{"formula": "ordered MgP0.5Sb1.5", "sg": "Cmc21", "xc": "r²SCAN", "effective mass of electrons [m_0]": 0.43}
{"formula": "HTT NiLa2O4", "case": "(001) in-plane biaxial strain of +2%", "measured": "unstrained NiLa2O4 (I4/mmm): volume = 13.61 Å³/atom (diffraction)", "xc": "MACE-MPA-0 (machine-learned potential)", "mean atomic volume [Å3/atom]": 13.9}
{"formula": "VHfZr4N6", "sg": "C2/m", "xc": "r²SCAN", "theoretical density [g/cm^3]": 7.217, "average nearest-neighbour interatomic distance [Å]": 2.075, "a-axis lattice constant [Å]": 12.51, "b-axis lattice constant [Å]": 3.250, "cell length c [Å]": 8.102, "conventional-cell β [deg]": 108.6}
{"formula": "MgCaSb", "sg": "I4/mmm", "case": "-1% uniaxial strain parallel to [001]", "xc": "BEEF-vdW", "density of states N(E) averaged over approximately E_F ± 0.2 eV [states/eV per atom]": 0.234, "strain energy E_s [meV per atom]": 0.739, "uniaxial stress (tension positive) [GPa]": -0.842}